[PBE+U] Sr₂Ni₃F₁₀ (C2/m): a-axis lattice constant = 18.26 angstrom, unit-cell parameter b = 5.924 angstrom, unit-cell parameter c = 7.626 angstrom, cell angle beta (conventional cell) = 110.9 degrees
[GGA-PBE] Cs₂PdC₂ (P-3m1), at 0.5 GPa: a-axis lattice constant = 5.680 angstrom, unit-cell parameter c = 5.299 angstrom, mass density = 4.445 g/cc, mean NN distance = 2.242 angstrom, distance from palladium to the closest atom in its first coordination shell = 2.015 angstrom, longest Pd bond length in the first coordination shell = 2.015 angstrom [experimental value: Cs2PdC2 (P-3m1) at ambient pressure: a = 5.633 Å (X-ray powder diffraction)]
[GGA-PBEsol] Sn₆SiO₈ (P6₃mc): a-axis lattice constant = 7.263 angstrom, unit-cell parameter c = 11.79 angstrom, mass density = 5.356 g/cc, mean NN distance = 1.942 angstrom, distance from tin to the closest atom in its first coordination shell = 2.070 angstrom, longest Sn bond length in the first coordination shell = 2.097 angstrom [experimental value: a = 7.374, c = 11.96 Å (diffraction)]
[PBE+D3(BJ)] BiTaC₂ (P3m1): a-axis lattice constant = 3.588 angstrom, unit-cell parameter c = 18.68 angstrom, mass density = 9.900 g/cc, mean NN distance = 2.171 angstrom